DFT results

Sc2MnS4Cl2 [I4/mmm] / DFT (LDA) / density of states within about 0.2 eV of the Fermi level: 0.494 states/eV per atom / largest spin moment on one atom: 3.601 μB
ordered Hf₀.₄Zr₀.₆O₂ [I4/mmm, #139], +0.75% biaxial strain in the (001) plane / DFT (PBE) / hole mass (harmonic mean over directions): 0.712 m_e / energy relative to the unstrained cell: 2.056 meV/atom / mean in-plane stress, positive in tension: 4.372 GPa
Zr2CN [C2/m], -2.4% uniaxial strain along [010] / DFT (LDA) / volume: 11.9 Å³/atom
tetragonal barium titanium oxide, -1% uniaxial strain along [001] / DFT (PBEsol) / volume: 12.7 Å³/atom; vs measured: unstrained BaTiO3 (P4mm): volume = 12.86 Å³/atom (diffraction)
MnFeGaAs [P21], +2.25% biaxial strain in the (010) plane / DFT (PBEsol) / net moment: 0.76 μB/atom
α-PbO2-type titania / r2SCAN+rVV10 / volume: 10.2 Å³/atom; vs measured: TiO2 (P42/mnm): volume = 10.41 Å³/atom (diffraction)
TiOsTe [F4̄3m, #216] / MACE-MPA-0 (machine-learned potential) / bulk modulus: 187 GPa
ZnGeN₂ (zinc germanium dinitride) [R3m, #160] / vdW-DF-cx / volume: 11.8 Å³/atom; vs measured: ZnGeN2 (Pna21): volume = 11.40 Å³/atom (diffraction)